We ran r2SCAN meta-GGA on alpha-PbO2-type SnO2 and found that its computed largest energy gap near the Fermi level is 2.071 eV and its computed energy gap between occupied and unoccupied states is 2.071 eV. Experiment gives SnO2 (Pbcn) a band gap of 3.74 eV (film, optical transmission). We ran GGA-PBEsol on a neutral V(N) center (site 1 of 4) in alpha-Si3N4 (space group P31c, No. 159) (supercell of 28 atoms) and found that its total spin magnetic moment of the cell is 1 μ_B and its largest local spin magnetic moment μ_spin is 0.201 μ_B.